First-principles data

LDA gives tetragonal In₃AsSb₂ (I4̄m2, no. 119) (+0.75% isotropic strain within the (001) plane) a computed E_gap of 0.0 eV.
GGA-PBEsol gives monoclinic SnCs₄TeS₃ (Cm, no. 8) (Cm atomic arrangement with 50% mixed pairs) a density of 4.034 g/cm^3 and a mean distance to the closest neighbouring atom of 2.965 Å.
GGA-PBE gives orthorhombic Cr₂LaP₂ (Pmmn, no. 59) a unit cell dimension a of 4.263 Å, a lattice parameter b of 4.346 Å and a unit-cell edge length c of 9.583 Å.
GGA-PBEsol predicts that monoclinic Ru₂NbZrSi₂ (Pm, no. 6) (P = 8 GPa) has a D(E) averaged from about 0.4 eV below to about 0.4 eV above EF of 0.609 states/eV per atom.
PBE+D3(BJ) gives orthorhombic Al₂In₂P₃Sb (Cmm2, no. 35) (remark: doubtful: it includes the strain energy of another functional's geometry) a formation energy per atom of -0.3 eV per atom.
rVV10 gives tetragonal Al₂IrMn (P4/mmm, no. 123) a D(E) averaged from about 0.2 eV below to about 0.2 eV above EF of 0.517 states/eV per atom, a Fermi-surface average of vF of 4.336 10⁵ m/s, a spin polarization ratio near the Fermi energy of -66.52 % and a largest on-site spin moment of 1.553 μ_B.
GGA-PBEsol gives Cd2SnSiO6 (R3) (-2.4% biaxial strain in the (10-10) plane) a V/N of 11 Å³ per atom.
LDA gives InBN2 (Cm) a V/N of 13 Å³ per atom.
PBE+D3(BJ) predicts that rhombohedral MoSeTe (R3m, no. 160) (applied [11̄00]–[0001] shear of +4.5%) has a softest optical mode frequency at q = 0 (negative if unstable) of 137.4 1/cm, a mean clamped-ion dielectric constant of 16.85 and a long-wavelength refractive index n∞ averaged over polarisation directions of 4.105.
GGA-PBEsol predicts that TiGeO4 (Cmmm) (-0.5% biaxial strain in the (010) plane) has a d_max from O to its first coordination shell of 1.987 Å and a (010) out-of-plane strain of 0.107 %.
HSE03 predicts that orthorhombic zirconium germanate (Cmmm, no. 65) has a computed E_gap of 2.7 eV.
GGA-PBE gives vacancy-ordered double perovskite cesium hexachlorotitanate (P = 1.5 GPa) (remark: doubtful) a harmonic mean of the directional hole effective masses of 1.927 mₑ.
PET-MAD-S 1.6 (machine-learned potential) gives monoclinic ZrHf₃Se₈ (C2/m, no. 12) a V/N of 25 Å³ per atom.
GGA-PBE predicts that orthorhombic SnGeSi₂O₈ (Imm2, no. 44) has a harmonic mean of the directional hole effective masses of 1.452 mₑ.
HSE gives In5GaN6 (Cm) a computed Eg (direct) of 0.643 eV.
r²SCAN predicts that orthorhombic FeGeSi (Ima2, no. 46) (ferromagnetic configuration) (remark: doubtful: it includes the strain energy of another functional's geometry) has a formation energy per atom of 0.1 eV per atom.
LDA gives hexagonal germanium carbide (P6₃/mmc, no. 194) (initial structure: NiAs type) (remark: doubtful: it includes the strain energy of another functional's geometry) a total-energy difference E − E_P63/mmc of 408.3 meV/atom.
GGA-PBEsol predicts that monoclinic Ta₂LuYO₈ (P2, no. 3) (+3% (001) biaxial strain, out-of-plane dimension fixed) has an electron effective mass of 2.10 mₑ.
PET-OMAD-S (machine-learned potential) predicts that monoclinic Al₃InN₄ (Cm, no. 8) (+0.5% uniaxial strain parallel to [001]) has a strain energy of 0.230 meV/atom and an axial stress under uniaxial loading (tensile positive) of 1.242 GPa.
GFN1-xTB (tight binding) predicts that tetragonal B₂PN (P4̄m2, no. 115) (-2.4% isotropic strain within the (001) plane) has a harmonic mean of the directional hole effective masses of 0.383 mₑ, a strain energy of 16.24 meV/atom and a half-trace of the in-plane stress tensor (compression negative) of -12.71 GPa.
GGA-PBEsol gives 2H-CuAlO2 (P63/mmc) (+2% biaxial strain in the (0001) plane, other dimensions held) (remark: doubtful) a half-trace of the in-plane stress tensor (compression negative) of 6.939 GPa.
PBE0@PBE gives AlBiO4 (I-4) a computed E_gap of 4.0 eV.
GGA-PBE predicts that gamma-MgH2 (Pbcn) has a d_max from Mg to its first coordination shell of 2.001 Å.
GGA-PBE gives tetragonal CdPb₂Cl₆ (I4/mmm, no. 139) a softest optical mode frequency at q = 0 (negative if unstable) of -48.25 1/cm.
r²SCAN predicts that rhombohedral In₂PSb (R3m, no. 160) (applied [11̄00]–[112̄0] shear of +1.5%) has a strain energy of 0.454 meV/atom and a shear stress σs of 0.370 GPa.
r²SCAN+D3(BJ) predicts that trigonal ScInCu₂O₄ (P3̄m1, no. 164) (lattice parameters set to Cu₂InAlO₄ values) has a compression modulus of 223 GPa.
GGA-PBEsol predicts that a 2D sheet of PtSnSe₄ (lattice parameters set to SnPtS₄ values) has a mean distance to the closest neighbouring atom of 2.513 Å, a thickness between the outermost atoms of 3.147 Å and an average Se-site bond length (3 nearest neighbors) of 2.568 Å.
PBE+D3(BJ) predicts that hexagonal VWS₄ (P6̄m2, no. 187) has a V/N of 17 Å³ per atom.
SevenNet-l3i5 (machine-learned potential) predicts that MgTc4O8 (R-3m) has a compression modulus of 85 GPa.
SevenNet-l3i5 (machine-learned potential) predicts that cubic platinum silicide (P2₁3, no. 198) has a V/N of 15 Å³ per atom. As measured, PtSi (Pnma) has a volume of 14.95 Å³/atom (diffraction).
r²SCAN gives tetragonal Ti₃HfO₈ (I4/mmm, no. 139) a V/N of 10 Å³ per atom.
GGA-PBE gives trigonal CuCo₅ (P3̄m1, no. 164) (+1.6% isotropic strain within the (0001) plane) a V/N of 11 Å³ per atom.